Calculations on monoclinic VHfO4 (#7) (ε_biax = -2% in the (001) plane) with PET-OMat-S (machine-learned potential) yield a volume of 10.7 Å³/atom.

Calculations on hexagonal tungsten disulfide (WS2) (#194) with DFT-LDA yield a lowest optical phonon at the zone centre (negative if imaginary) of 32.73 cm⁻¹.

Calculations on orthorhombic Sn6SrN8 (#44) with MACE-MPA-0 (machine-learned potential) yield a lowest optical phonon at the zone centre (negative if imaginary) of -38.57 cm⁻¹.

Calculations on K6ZnS4 (P63mc) with DFT-LDA (remark: doubtful) yield a hole mass (harmonic mean over directions) of 1.264 m_e.

Calculations on TiReS2Se2 (P-6m2) with rev-vdW-DF2 yield a density of states within about 0.2 eV of the Fermi level of 0.578 states/eV per atom.

Calculations on Pd3Cu (Cmmm) with DFT (PBE) yield a volume of 14.6 Å³/atom.

With AM05, we obtain for tetragonal Be2TeS (#115) (remark: doubtful) a lowest optical phonon at the zone centre (negative if imaginary) of 152.5 cm⁻¹.

With PET-MAD-S 1.6 (machine-learned potential), we obtain for hexagonal SnInAg2 (#187) (uniaxial [0001] strain of +0.75%) a volume of 21.4 Å³/atom.

With DFT (PBEsol), we obtain for trigonal MoZrHf2N4 (#156) a formation energy of -1.30 eV/atom.

With DFT (PBEsol), we obtain for monoclinic Ag5In3O4 (#12) (at p = 5 GPa) a density of states within about 0.4 eV of the Fermi level of 0.260 states/eV per atom.

With DFT-LDA, we obtain for orthorhombic GeSc2SeTe3 (#44) (uniaxial [010] strain of +3%, laterally clamped) a uniaxial stress, positive in tension of 4.082 GPa.

Calculations on CrN (I4/mmm) (+1% biaxial strain in the (001) plane) with SCAN yield a largest spin moment on one atom of 2.524 μB. Experimentally, unstrained CrN (phase not stated) has an ordered moment of 2.4 μB (for Cr, 77 K).

With PBEsol+D3(BJ), we obtain for trigonal GaBi5Se4Te5 (#156) (remark: doubtful: the gap is so narrow that the bands may be crossed or inverted) a calculated band gap of 0.13 eV.

With DFT (PBEsol), we obtain for chalcopyrite copper indium diselenide (ε_biax = +1% in the (001) plane) an energy relative to the unstrained cell of 0.836 meV/atom and a mean in-plane stress, positive in tension of 0.597 GPa.

Calculations on LaTiAl2O6 (R32) with DFT (PBE) yield a lowest optical phonon at the zone centre (negative if imaginary) of -210.9 cm⁻¹.

With EAM (force field), we obtain for Ti4Co5Ni (P4/mmm) (remark: doubtful: it relaxed to a cell whose proportions differ from the given one's by over 8%) a volume of 13.5 Å³/atom.

Calculations on zinc-blende aluminum arsenide (ε_biax = +0.75% in the (001) plane) with DFT (PBEsol) yield a density of 3.665 g/cm³, a mean distance to the nearest neighbour of 2.466 Å, a shortest distance from Al to its first shell of neighbours of 2.466 Å, a longest distance from Al to its first shell of neighbours of 2.466 Å and a strain normal to the (001) plane of -0.766 %. When unstrained AlAs (zincblende, F-43m) is measured, the density is 3.7 g/cm³ (298 K).

Calculations on trigonal Zn2Sb2O5 (#164) (same cell size and shape as Cd2Sb2O5) with rev-vdW-DF2 yield a calculated band gap of 0.00 eV.

With DFT (PBE), we obtain for monoclinic Pt4GeSi3 (#6) (remark: doubtful: it includes the strain energy of another functional's geometry) a formation energy of -0.60 eV/atom.

With DFT (r2SCAN), we obtain for tetragonal Ge5STe4 (#139) (remark: doubtful: it includes the strain energy of another functional's geometry) a formation energy of 0.01 eV/atom.

With r2SCAN+rVV10, we obtain for trirutile iron tellurate ((100)-layered antiferromagnetic order) a largest spin moment on one atom of 3.866 μB. Experiment gives Fe2TeO6 (P42/mnm) an ordered moment of 4.19 μB (for Fe, 4.2 K).

With DFT (PBE), we obtain for trigonal Sn6GaAlZr10 (#162) a density of states within about 0.4 eV of the Fermi level of 0.624 states/eV per atom.

With DFT (PBE), we obtain for rhombohedral Nb2Ta2HfSi5 (#160) a formation energy of -0.22 eV/atom.

With PBE+D3(BJ), we obtain for orthorhombic In2O2ClBr (#25) a formation energy of -1.43 eV/atom.

Calculations on monoclinic ScSb3Se3Te3 (#8) with DFT-LDA yield a volume of 28.6 Å³/atom.

With PET-MAD-S 1.6 (machine-learned potential), we obtain for MgGeO3 (C2/m) (-0.75% uniaxial strain along [100]) an energy relative to the unstrained cell of 0.252 meV/atom and a uniaxial stress, positive in tension of -0.990 GPa.

With DFT (PBE), we obtain for cubic Mn2LiTe4 (#227) (nonmagnetic calculation) (remark: doubtful) a density of states within about 0.4 eV of the Fermi level of 1.697 states/eV per atom and an energy relative to the ferromagnetic start of 1118 meV per Mn atom.

With r2SCAN+rVV10, we obtain for tetragonal NiLaSi (#109) (ε_biax = -3% in the (001) plane) a density of states within about 0.2 eV of the Fermi level of 0.687 states/eV per atom.

With LAK, we obtain for monoclinic SnMg2SiN4 (#7) (remark: doubtful) a hole mass (harmonic mean over directions) of 2.045 m_e.

Calculations on orthorhombic strontium stannate (SrSnO3) (#74) with rigid-ion Morse (force field) yield a volume of 13.4 Å³/atom. In experiments on SrSnO3 (Pnma), the volume is 13.13 Å³/atom (diffraction).

With PBE+D3(BJ), we obtain for HfPtS2Se2 (Pm) a mean electron effective mass of 0.50 m_e.

Calculations on In6P2As3Sb (P3m1) with SCAN (remark: doubtful: it includes the strain energy of another functional's geometry) yield a formation energy of -0.08 eV/atom.